vdW-DF3-opt2 gives CuSO$_{4}$ (Pnma) a formation enthalpy of -1.14 eV/atom. In the lab, CuSO4 (Pnma) shows a formation enthalpy of -184.36 kcal/mol, or -1.3324 eV/atom (chalcocyanite).

MS2 predicts that B1 AgBr has a calculated band-gap energy of 1.04 eV. When it is measured, the band gap is 2.7 eV (rock-salt).

DFT-PBEsol gives RbScSe$_{2}$O$_{6}$ (P6$_{3}$mc) a calculated direct gap E$_{g}$^dir of 4.24 eV. Measurements on it find an optical gap of 4.9 eV (298 K, UV-vis diffuse reflectance).

vdW-DF-cx gives normal spinel Al$_{2}$MgO$_{4}$ a unit cell dimension a of 8.126 Å. Experiment gives Al2MgO4 (Fd-3m) a = 8.08 Å (spinel, 299 K, X-ray diffraction).

vdW-DF3-opt2 predicts that AgIO$_{3}$ (Pca2$_{1}$) has a formation enthalpy of -0.39 eV/atom. Experiment gives it a formation enthalpy of -41.7 kcal/mol (298 K).

r2SCAN+D4 predicts that Heusler FeCo$_{2}$Si has a spin magnetic moment of Co of 1.53 μB and a spin magnetic moment of Fe of 3.09 μB. As measured, FeCo2Si (Fm-3m) has an ordered moment of 1.2 μB (L2_1 full Heusler, for Co, 300 K, XMCD at L2) and an ordered moment of 2.6 μB (L2_1 full Heusler, for Fe, 300 K, XMCD at L2).

RPBE predicts that VInO$_{4}$ (Cmcm) has a calculated band-gap energy of 2.87 eV.

PBE0 predicts that rhombohedral KIO$_{3}$ has an electronic part of the relative permittivity (ε$_{el}$) of 3.02.

G0W0 from r2SCAN gives 1T-PtS$_{2}$ (P-3m1) (cell and ions relaxed in r2SCAN+rVV10) a calculated band-gap energy of 1.18 eV. When PtS2 (P-3m1) is measured, the band gap is 0.95 eV.

revPBE gives α-Na$_{2}$B$_{4}$O$_{7}$ a V/N of 12.4 Å³ per atom. In experiments on Na2B4O7 (P-1), the volume is 11.34 Å³/atom (298 K, diffraction).

PET-MAD (a learned potential that was trained on r2SCAN), at its own relaxed structure and not DFT's gives B2 LaMg (Pm-3m) a formation enthalpy of -0.13 eV/atom. In the lab, LaMg (Pm-3m) shows a formation enthalpy of -17.991 kJ/mol (298 K).

HSE06+D3 gives Bi3O4Cl (C2/c) a unit cell dimension a of 19.017 Å, a lattice parameter b of 5.610 Å, a c-axis lattice parameter of 5.647 Å and an angle between the a and c axes of 105.89 °.

rev-vdW-DF2 predicts that MgO (Fm-3m) has a V/N of 9.5 Å³ per atom. In the lab, it shows a volume of 9.35 Å³/atom (300 K, diffraction).

vdW-DF3-opt2 predicts that 1T-SnSe$_{2}$ (P-3m1) has a formation enthalpy of -0.33 eV/atom. In experiments on it, the formation enthalpy is -0.4308 eV/atom (298 K).

r2SCAN+D4 gives enargite-type Cu$_{3}$PS$_{4}$ a calculated band-gap energy of 1.41 eV.

BLYP gives rock salt LiCl a unit cell dimension a of 5.231 Å. When LiCl (Fm-3m) is measured, a = 5.14 Å (rock-salt, 323 K, salt in PDMS foam, dry N2, partly dehydrated, in situ XRD).